Calculated properties

Compound & Symmetry & Theory & Remark & Volume [Å³/atom] & experimental value \\
\hline
half-Heusler TiNiSn & F-43m & r2SCAN & - & 17 & volume = 17.47 Å³/atom (diffraction) \\
pyrite-type RuS2 & Pa-3, cubic & HSE06 & - & 15 & volume = 14.72 Å³/atom (diffraction) \\
Cd4P2I3 & Pbca, orthorhombic & OFR2 & - & 29 & volume = 28.83 Å³/atom (diffraction) \\
NiPr & Cmcm, orthorhombic & B3LYP & - & 23 & volume = 22.06 Å³/atom (diffraction) \\
Zn2P2S6 & C2/m, monoclinic & HSEsol & - & 20 & - \\
Rb2CO3 & P21/c & AM05 & - & 19 & volume = 17.97 Å³/atom (diffraction) \\
wurtzite-derived ZnSiN2 & - & r2SCAN+D3 & - & 10 & - \\
cubic ZrO2 & Fm-3m, cubic & PBE0 & - & 11 & volume = 11.34 Å³/atom (diffraction) \\
Pd3P2S8 & P-3m1, trigonal & optB88-vdW & - & 23 & volume = 22.54 Å³/atom (diffraction) \\
PbCsI2Br & Pnma, orthorhombic & BEEF-vdW & - & 49 & PbCsI2Br (P21/m): volume = 48.16 Å³/atom (295 K, diffraction) \\
MgSrF4 & P21, monoclinic & HSE06 & - & 13 & volume = 13.31 Å³/atom (298 K, diffraction) \\
orthorhombic SiS2 & Ibam, orthorhombic & BLYP & it relaxed far from the starting structure & 91 & volume = 24.65 Å³/atom (diffraction) \\
Tl2Te3 & Cc, monoclinic & vdW-DF2 & - & 42 & volume = 32.91 Å³/atom (diffraction) \\
Bi2Cs3Br9 perovskite & - & PBE+D3 & - & 39 & volume = 38.79 Å³/atom (diffraction) \\
Sn3NaK3Se8 & P4/nbm, tetragonal & BEEF-vdW & - & 33 & - \\
stannite ZnCu2GeSe4 & I-42m, tetragonal & PBEsol & - & 21 & volume = 21.73 Å³/atom (diffraction) \\